Computed values

We ran AM05 on a (11-20)-oriented CaMg surface (R-3m, no. 166) (film thickness 7.4 Å) and found that its work function is 1.70 eV. We ran GGA-PBE on the neutral oxygen interstitial (O(i)) in Si2CGe (P3m1, no. 156) (32-atom supercell, elemental reference states) and found that its formation energy is -1.93 eV. We ran HSE06@PBE on a (010)-oriented Al6P4SbAs surface (Cm, no. 8) (film thickness 17.9 Å) and found that its electron affinity is 4.25 eV. When a (101)-oriented Na4SSe surface (P4/mmm, no. 123) (film thickness 11.5 Å) is calculated with GGA-PBEsol, the surface energy is 0.26 J/m2. When W2Mo2S5Se3 (Cm, no. 8) is calculated with PBE+D3(BJ), the volume is 18.3 Å³/atom. We ran PBE0@PBE on a (010)-oriented MgBe3O4 surface (Cm, no. 8) (film thickness 5.7 Å) and found that its ionization potential is 7.82 eV. When lithium at the gallium position (LiGa) in Be4ReGa (F-43m, no. 216) (substitution level 1/8) is calculated with GGA-PBE (remark: doubtful: it includes the strain energy of another functional's geometry), the substitution energy is 0.63 eV. We ran LDA on a 2D sheet of PTeAsSe2 (Cm, no. 8) (1-layer) and found that its calculated smallest direct gap is 0.544 eV. When CaMg14Mn (Amm2, no. 38) is calculated with r²SCAN, the density of states within about 0.4 eV of the Fermi level is 0.439 states/eV per atom, the spin polarisation near the Fermi level is -9.58 % and the largest spin moment on one atom is 4.119 μB. When a 2D sheet of α-germanium selenide (Pnma, no. 62) (2-layer-thick film) is calculated with HSE06@PBE, the calculated smallest direct gap is 1.405 eV. As measured, GeSe (Pnma) has a smallest direct gap of 1.52 eV (nanostructure, 4 layers, diffuse reflectance). When a neutral Sb interstitial in GeBiSb3Te7 (P3m1) (36-atom cell) is calculated with LDA (remark: doubtful), the net spin moment of the cell is 0.001 μB and the largest spin moment on one atom is 0.000 μB. When ZrNb2CN2 (C2/m, no. 12) is calculated with MS2, the density of states within about 0.4 eV of the Fermi level is 0.364 states/eV per atom. We ran SCAN on a 2D sheet of In2SeS (R3m, no. 160) (4-layer-thick film) (remark: doubtful) and found that its electron affinity is 4.49 eV. We ran GGA-PBE on Al (aluminum) (I4/mmm, no. 139) and found that its volume is 16.4 Å³/atom. In the lab, Al (Fm-3m) shows a volume of 16.41 Å³/atom (diffraction). When Zn4Te2SeS (P-42m) is calculated with PBEsol+D3(BJ), the longitudinal speed of sound in a polycrystal is 4.057 km/s, the transverse speed of sound in a polycrystal is 2.063 km/s and the elastic Debye temperature is 238.0 K. When In4AlSb5 (I-4, no. 82) is calculated with PET-OMat-S (machine-learned potential), the formation energy is -0.12 eV/atom. We ran GGA-PBE on a neutral sulfur vacancy (VS) in RbYS2 (R-3m, no. 166) (calculated in a cell of 28 atoms) and found that its mean outward shift of the defect site's first shell of neighbours is 0.063 Å and its largest shift of a host atom is 0.063 Å. We ran GGA-PBEsol on a neutral native phosphorus interstitial (P(i)) in AgPS3 (C2/m, no. 12) (calculated in a cell of 30 atoms) and found that its net spin moment of the cell is 1 μB and its largest spin moment on one atom is 0.157 μB. When the (11-20) surface of GaInO3 (R3c) (7.9 Å film) is calculated with HSE06@PBE, the ionization potential is 8.09 eV. We ran GGA-PBEsol on a (111)-oriented film of LuGa3 (about 10 Å thick, with thallium in place of the outermost gallium) and found that its work function is 3.88 eV. When Fe7WNi2 (Amm2) is calculated with WC (remark: doubtful: it includes the strain energy of another functional's geometry), the formation energy is 0.03 eV/atom. When a (010)-oriented Ru2CoNi3Al6 surface (Cmmm, no. 65) (film thickness 12.5 Å) is calculated with GGA-PBEsol, the density of states within about 0.2 eV of the Fermi level is 0.447 states/eV per atom. We ran GGA-PBE on Ni2Pt6GeSi3 (Pm, no. 6) and found that its mean distance from Ni to its 13 nearest neighbours is 2.849 Å and its mean distance from Pt to its 13 nearest neighbours is 2.860 Å. We ran LDA on Sn substituting for Sb (next to 4 Al) in GaAl3PSb2As (Pm) (1 in 8) (remark: doubtful: it includes the strain energy of another functional's geometry) and found that its substitution energy is 1.10 eV. We ran HSE06@PBE on a (100)-oriented t-hafnia surface (film thickness 16.2 Å) and found that its calculated band gap is 5.47 eV. In experiments on bulk HfO2 (phase not stated), the band gap is 5.8 eV (approximate). We ran LDA on PbSnSeS (C2, no. 5) and found that its mean distance from S to its 6 nearest neighbours is 2.928 Å and its mean distance from Se to its 6 nearest neighbours is 2.969 Å. We ran LDA on iridium at the platinum position (IrPt) (11-fold site) in Pt5SbSi (P4/mmm, no. 123) (10% Ir-doped) and found that its density of states within about 0.4 eV of the Fermi level is 0.327 states/eV per atom. When HfTa3C4 (P-43m, no. 215) is calculated with PET-MAD-S 1.6 (machine-learned potential), the formation energy is -0.34 eV/atom. We ran GGA-PBE on HfTiSi4 (F222, no. 22) and found that its density of states within about 0.2 eV of the Fermi level is 0.346 states/eV per atom. When Lu2GeSiO7 (Cm) is calculated with MACE-MPA-0 (machine-learned potential), the volume is 13.2 Å³/atom. We ran SCAN on aluminum at the indium position (AlIn) in Sc3InN4 (C2/m, no. 12) (substitution level 1/4) (remark: doubtful: it includes the strain energy of another functional's geometry) and found that its substitution energy is -2.49 eV. We ran GGA-PBE on neutral antisite carbon on the nitrogen sublattice (CN) in TiNbCN (R3m, no. 160) (calculated in a cell of 28 atoms) and found that its density of states within about 0.4 eV of the Fermi level is 0.336 states/eV per atom.